First-principles data

Formula; Space group; System; Method; Remark; Result; measured
W4SSe7; P3m1; Ta substituting for W (site 3 of 4), 1 in 12; MACE-MPA-0+D3(BJ) (machine-learned potential); -; substitution energy -0.92 eV; -
L11 CuNi; -; (10-10) facet, 5.7 Å film; GGA-PBE; -; work function 4.79 eV; -
trigonal MgO2Zn; P3m1; (11-20) facet, 4.9 Å film; optB86b-vdW; -; calculated smallest direct gap 2.240 eV; MgO2Zn (alloy, P63mc): band gap = 4.5 eV (film)
rhombohedral AlInS4Zn; R3m; -; GGA-PBE; -; lowest optical phonon at the zone centre (negative if imaginary) 56.78 cm⁻¹; -
Mg3Se2S; Cmc21; -; r²SCAN; -; formation energy -1.53 eV/atom; -
trigonal CdMg3S3Se3Zn2; P31m; -; GGA-PBEsol; -; formation energy -1.01 eV/atom; -
rhombohedral CsF2Rb; R-3m; -; HSE06@PBE; -; calculated smallest direct gap 7.594 eV; -
ScTaMnCo; P4mm; -; r²SCAN; -; calculated band gap 0.00 eV; -
trigonal BiGe2SbSe5; P3m1; -; rev-vdW-DF2; -; volume 25.6 Å³/atom; -
orthorhombic NbSi6Ta2; C222; -; MACE-MPA-0 (machine-learned potential); -; "shear modulus (Hill average) 154.3 GPa; Young's modulus (Hill average) 383.1 GPa; Poisson's ratio (Hill average) 0.241; longitudinal speed of sound in a polycrystal 7.557 km/s; transverse speed of sound in a polycrystal 4.415 km/s; elastic Debye temperature 597.5 K"; -
monoclinic Ge2Si2TaW; C2/m; (100) facet, 4.1 Å film; GGA-PBEsol; doubtful: it includes the strain energy of another functional's geometry; surface energy 1.86 J/m2; -
tetragonal CuO2Sn; P4mm; sheet, 3 layers; PBE+D3(BJ); -; "mean distance to the nearest neighbour 2.028 Å; height between the outermost atoms 10.02 Å; mean spacing of the layers 4.238 Å"; -
MoSe8TaW2; -; sheet; r²SCAN; doubtful; density of states within about 0.4 eV of the Fermi level 0.347 states/eV per atom; -
tetragonal CHf3N3Ti; P4mm; -; PET-OMAD-S (machine-learned potential); -; "elastic constant C44 131.0 GPa; Poisson's ratio (Hill average) 0.229; longitudinal speed of sound in a polycrystal 6.281 km/s; transverse speed of sound in a polycrystal 3.726 km/s; elastic Debye temperature 549.9 K"; -
AsP3; R-3m; -; PBE+D3(BJ); doubtful: differences from other cells or methods may come from unequal k-meshes, smearings or other settings; elastic constant C44 74.74 GPa; -
NiSb2O4; P42/mbc; neutral Sb vacancy, 28-atom cell; GGA-PBEsol; not the ground state; "net spin moment of the cell 5 μB; largest spin moment on one atom 0.994 μB"; -